DFT results

compound  symmetry  system  theory  remark  result  lab value
YHfRu2  P4/mmm  -  MACE-MPA-0 (machine-learned potential)  -  cell volume per atom 18 Å^3/atom  -
Li<sub>2</sub>AgF<sub>3</sub>  Immm  -  r²SCAN+SOC  -  cell volume per atom 11 Å^3/atom  -
Ni<sub>5</sub>Ge  C2/m  -  DFT (PBEsol)  -  lowest optical-branch frequency at the BZ center (negative for an imaginary mode) 149.9 1/cm  -
Ca2SnSe2S  Imm2  -  DFT (r2SCAN)  -  mean high-frequency relative permittivity 8.931; zero-frequency electronic refractive index (directional average) 2.988  -
ZrHf<sub>2</sub>W  P4/mmm  in the ZrTi<sub>2</sub>W lattice  MS-PBEl  -  density of electronic states g(E) within roughly 0.2 eV on either side of the Fermi level 1.272 states/eV per atom; mean carrier speed at the Fermi energy 4.463 10⁵ m/s  -
CaO  P6<sub>3</sub>/mmc  under biaxial strain of +0.75% in the (0001) plane  r²SCAN+D4  without LO-TO splitting  highest Γ-point phonon frequency 533 1/cm  unstrained CaO (Fm-3m): highest zone-centre phonon 311 cm⁻¹
L21 GdPd<sub>2</sub>In  -  -  PET-OMat-S (machine-learned potential)  -  cell volume per atom 20 Å^3/atom  volume 19.27 Å³/atom (diffraction)
FePtAl<sub>2</sub>  P4/mmm  -  EAM (force field)  -  lowest optical-branch frequency at the BZ center (negative for an imaginary mode) 108.1 1/cm  -
ordered In<sub>0.5</sub>Ga<sub>0.5</sub>P  P3m1  -  SCAN  -  computed smallest valence-to-conduction band gap at the same k-point 1.022 eV  In0.5Ga0.5P (alloy, F-43m): band gap 1.9 eV (298 K, direct, disordered, lattice-matched to GaAs, spectroscopic ellipsometry)
CsRbK<sub>2</sub>ZnAs<sub>2</sub>  R3m  -  SCAN+rVV10  -  conduction-band effective mass 0.27 m_e  -
NiPtAg2O4  P2/m  -  DSH  doubtful: the k-points may have missed a band edge, or a crossing of bands  computed VBM–CBM gap 2.2 eV  -
LaCu<sub>2</sub>In<sub>3</sub>  P6/mmm  -  hybrid DFT (HSE06)  -  bulk modulus 73 GPa  -